Calculations on Ru2Te3 (R-3, rhombohedral) with DFT-PBEsol yield an atomic volume of 21.9 Å^3/atom. Calculations on Ta3V5Mo4Os4 (P-43m, cubic) with SevenNet-l3i5 (machine-learned potential) yield an atomic volume of 15.0 Å^3/atom. Calculations on PbCd2HgSe4 (I-42m) with MACE-MPA-0 (machine-learned potential) yield an atomic volume of 33.2 Å^3/atom. Calculations on ordered PbS0.25Te0.25Se0.5 (P2_1/m, monoclinic) with DFT-r2SCAN yield an atomic volume of 30.0 Å^3/atom. Calculations on Ba2VS4 (P2_1/m, monoclinic) with DFT-PBEsol yield an atomic volume of 25.9 Å^3/atom. With DFT-PBEsol, we obtain for K2CuAgHf2S6 (Amm2, orthorhombic) an atomic volume of 21.4 Å^3/atom. With DFT-PBEsol, we obtain for Sc4CoRu3C8 (I-42m) an atomic volume of 11.0 Å^3/atom. Calculations on CoI3 (R-3, rhombohedral) with r2SCAN+rVV10 yield an atomic volume of 31.0 Å^3/atom. Calculations on Mg4Te3SO16 (P-43m) with DFT-r2SCAN yield an atomic volume of 24.4 Å^3/atom. With MACE-MPA-0+D3(BJ) (machine-learned potential), we obtain for ordered Mg0.5Cd0.5Te0.75S0.25 (Cm, monoclinic) an atomic volume of 31.4 Å^3/atom. With WC, we obtain for KTO (P4mm, tetragonal) an atomic volume of 12.7 Å^3/atom. In the lab, KTaO3 (Pm-3m) shows a volume of 12.69 Å³/atom (298 K, diffraction). With DFT-PBEsol, we obtain for V4AgS8 (I-4m2, tetragonal) an atomic volume of 16.9 Å^3/atom.